{"compound": "MgCd2ZnSe4", "space_group": "P3m1", "method": "PBEsol", "unit cell dimension a [Å]": 4.192, "c-axis length [Å]": 13.78, "density [g/cm^3]": 4.992, "avg. NN distance rNN [Å]": 2.541}
{"compound": "tetragonal FeZrRbAs₂", "space_group": "I4̄m2", "system": "spins ferromagnetic", "method": "PBE", "remark": "doubtful: it includes the strain energy of another functional's geometry", "formation energy per atom [eV atom⁻¹]": -0.57}
{"compound": "MgCdZn2O4", "space_group": "Cm", "system": "-2% biaxial strain in the (001) plane", "method": "PBE", "V/N [Å3/atom]": 13.1}
{"compound": "orthorhombic PbTiCSn", "space_group": "Pmm2", "system": "at 3 GPa", "method": "PBEsol", "computed bandgap energy [eV]": 0.00}
{"compound": "tetragonal NiCo₄Hf₅", "space_group": "P4/mmm", "method": "PBEsol", "V/N [Å3/atom]": 15.0}
{"compound": "NiCoBr₄", "system": "2D form", "method": "HSE03", "maximum spin magnetic moment on a single atom [μ_B]": 2.615}
{"compound": "monoclinic VZrSe₄", "space_group": "Pc", "system": "+0.8% biaxial strain in the (001) plane", "method": "LDA", "V/N [Å3/atom]": 20.9}
{"compound": "trigonal LuLaS₃", "space_group": "P3m1", "method": "GW (G0W0@PBE)", "remark": "doubtful", "computed lowest direct bandgap [eV]": 3.150}
{"compound": "trigonal Ti₂SSeTe₂", "space_group": "P3m1", "method": "PBE+D3(BJ)", "remark": "doubtful: the result may have an error that comes from the set-up or the analysis", "d_avg (Ti site to first-shell neighbours) [Å]": 2.562}
{"compound": "monoclinic PdCo₃", "space_group": "C2/m", "system": "on the lattice of Co3Cu", "method": "PBEsol", "net magnetization [Bohr magnetons per atom]": 1.34}
{"compound": "rhombohedral Co₉WTa₂", "space_group": "R3m", "method": "MS2", "remark": "doubtful: it includes the strain energy of another functional's geometry", "formation energy per atom [eV atom⁻¹]": -0.20}
{"compound": "HfTi3O8", "space_group": "C222", "system": "+1.5% uniaxial strain along [100]", "method": "PBEsol", "electron effective mass m* [m₀]": 0.65}
{"compound": "orthorhombic AlInPAs", "space_group": "Pmm2", "system": "+0.5% uniaxial strain along [001]", "method": "PBEsol", "lowest zone-centre optic mode frequency (negative when imaginary) [cm⁻¹]": 76.27}
{"compound": "cubic NiSiAs", "space_group": "F4̄3m", "method": "LDA", "remark": "without LO-TO splitting", "highest phonon wavenumber at q = 0 (without LO–TO splitting) [cm⁻¹]": 233}
{"compound": "hcp Cu", "system": "+3% biaxial strain in the (11-20) plane", "experimental value": "unstrained Cu (Fm-3m): volume = 11.81 Å³/atom (diffraction)", "method": "PBE", "V/N [Å3/atom]": 12.5}
{"compound": "Sr2TiSnO6", "space_group": "Fm-3m", "system": "on the lattice of Sr2ZrSnO6", "method": "HSE06+D3(BJ)", "computed bandgap energy [eV]": 4.24}
{"compound": "hexagonal Mo₃WS₈", "space_group": "P6̄m2", "system": "-0.75% uniaxial strain along [11-20]", "method": "PBE+D3(BJ)", "unit cell dimension a [Å]": 3.147, "c-axis length [Å]": 24.18, "density [g/cm^3]": 5.855, "avg. NN distance rNN [Å]": 2.397, "shortest Mo nearest-neighbour distance [Å]": 2.395, "largest Mo–ligand distance in the first coordination shell [Å]": 2.402}
{"compound": "FeMgClBr₃", "system": "2D form", "method": "PBEsol", "net magnetization [Bohr magnetons per atom]": 0.67}
{"compound": "monoclinic Zr₂HfCN₂", "space_group": "C2", "system": "C2 order with 50% unlike pairs", "method": "PET-OMAD-S (machine-learned potential)", "formation energy per atom [eV atom⁻¹]": -1.69}
{"compound": "monoclinic AlInAsSb", "space_group": "Pm", "system": "+2.25% uniaxial strain along [100]", "method": "PET-MAD-S 1.6 (machine-learned potential)", "strain-induced change in total energy [meV/atom]": 3.005, "uniaxial stress σ (positive in tension) [GPa]": 1.518}
{"compound": "alpha-quartz SiO₂", "space_group": "P3₂21", "system": "at 1.5 GPa", "method": "PBEsol", "volume strain εV [%]": -4.191}
{"compound": "hexagonal CrMoS₄", "space_group": "P6̄m2", "system": "+2.4% biaxial strain in the (0001) plane, other dimensions held", "method": "PBE+D3(BJ)", "computed bandgap energy [eV]": 0.00}
{"compound": "trigonal Al₃NPSb", "space_group": "P3m1", "method": "PBEsol", "unit cell dimension a [Å]": 3.675, "c-axis length [Å]": 9.699, "density [g/cm^3]": 3.626, "avg. NN distance rNN [Å]": 2.179, "shortest Al nearest-neighbour distance [Å]": 1.863, "largest Al–ligand distance in the first coordination shell [Å]": 2.379}
{"compound": "hexagonal FeMnAs", "space_group": "P6̄2m", "system": "+2% biaxial strain in the (0001) plane, other dimensions held", "method": "PBEsol", "avg. NN distance rNN [Å]": 2.419, "shortest As nearest-neighbour distance [Å]": 2.347, "largest As–ligand distance in the first coordination shell [Å]": 2.561}